Zn2SiO4 phase II, pressurized to 2.5 GPa / DFT-HSE06 / cell parameter a: 7.006 angstrom / c lattice constant: 6.447 angstrom / D_calc: 4.678 g/cm^3 / average nearest-neighbor distance: 1.727 angstrom; vs experiment: Zn2SiO4 (I-42d) at ambient pressure: a = 7.007, c = 6.464 Å (diffraction structure refinement); Zn2SiO4 (willemite, R-3) at ambient pressure: density = 4 g/cm³
BaLa2Ir (R-3m) / DFT-r2SCAN / cell parameter a: 4.292 angstrom / c lattice constant: 31.15 angstrom / D_calc: 6.089 g/cm^3 / average nearest-neighbor distance: 3.234 angstrom / shortest Ir–neighbor distance in the first coordination shell: 2.881 angstrom / longest Ir–neighbour distance in the first coordination sphere: 2.881 angstrom